Ba2P (I41/amd) by GAM → volume 49 A^3/atom
MgPd3Pt2 (P-3m1, no. 164) by PET-OMat-S (machine-learned potential) → volume 16 A^3/atom
TiVSi2C4 (Pm) by DFT (LDA) → volume 11 A^3/atom
Cs2PbSb2Sn (Pm, no. 6) by r2SCAN+rVV10 → volume 42 A^3/atom
silicon tetrachloride (I-42m, no. 121) by PET-MAD-S 1.6+D3(BJ) (machine-learned potential) → volume 29 A^3/atom
CdHg2S6Zn3 (P3m1, no. 156) by DFT-r2SCAN → volume 23 A^3/atom
MgCd2WO6 (R3), at 7.5 GPa by DFT-r2SCAN → volume 11 A^3/atom
α-quartz GeO2 (P3121), +3% biaxial strain in the (0001) plane by DFT-HSE06 → volume 15 A^3/atom [experiment: unstrained GeO2 (P3121): volume 13.54 Å³/atom (298 K, diffraction)]
Li3Sb2Y (P-3m1, no. 164) by DFT-r2SCAN → volume 21 A^3/atom
SrCaPb2TeSeS2 (Pm) by DFT-r2SCAN → volume 29 A^3/atom
CH2N4 (P1, no. 1) by r2SCAN+D3(BJ) → volume 10 A^3/atom
ZnHg3Se4 (Amm2) by PET-MAD-S 1.6 (machine-learned potential) → volume 29 A^3/atom
AsBiSb2Sn2Zn2 (C2, no. 5) by DFT (LDA) → volume 29 A^3/atom
3R-CCl2Lu2, 4.5 GPa by HSE06+D3(BJ) → volume 18 A^3/atom
Ir2Si (P-62m, no. 189) by PET-OMat-S (machine-learned potential) → volume 14 A^3/atom
CuIrS4Sn (Imma, no. 74) by r2SCAN+D3(BJ) → volume 18 A^3/atom
Ge4HfTi (Amm2, no. 38), (001) biaxial strain, ε = +2.4% by DFT (LDA) → volume 17 A^3/atom
Cd2Hg4SSe2Te3 (P1, no. 1) by DFT-PBEsol → volume 31 A^3/atom
Ba3N2OZn (P4/mmm, no. 123) by MACE-MPA-0+D3(BJ) (machine-learned potential) → volume 22 A^3/atom
NaBC (P63/mmc), +3% biaxial strain in the (0001) plane by DFT-PBEsol → volume 10 A^3/atom
defect chalcopyrite cadmium indium telluride (I-4, no. 82), 2 GPa by vdW-DF3-opt2 → volume 33 A^3/atom [experiment: CdIn2Te4 (I-4) at ambient pressure: volume 34.10 Å³/atom (diffraction)]
HgPbS2 (P3m1, no. 156) by vdW-DF2 → volume 34 A^3/atom
Cs3RbBr4 (Cmmm), +2% uniaxial strain along [001] by PET-OMAD-S+D3(BJ) (machine-learned potential) → volume 42 A^3/atom
Ba2Y2Zn3Ag5 (P1) by SG4 (remark: doubtful: it relaxed to a cell whose proportions differ from the given one's by over 8%) → volume 23 A^3/atom